Calculated properties

DFT-r2SCAN gives monoclinic Ni$_9$ReNb$_2$ (C2/m) a modulus of rigidity (G) of 99 GPa and a Young's modulus E of 261 GPa.
DFT-r2SCAN gives CsAlAs2S5 (P1) a modulus of rigidity (G) of 8 GPa and a Young's modulus E of 21 GPa.
DFT-r2SCAN gives a (101) slab of tetragonal CaCs$_2$GeO$_4$ (I-4) (different surface termination) (remark: perhaps lowered by a distortion) a surface formation energy of 0.55 J/m^2.
DFT-HSE06 gives chalcopyrite CdGeAs2 (I-42d) a calculated minimum vertical gap between the valence and conduction bands of 0.44 eV and a calculated band gap with SOC of 0.38 eV. Experiment gives it a band gap of 0.53 eV and a band gap of 0.57 eV.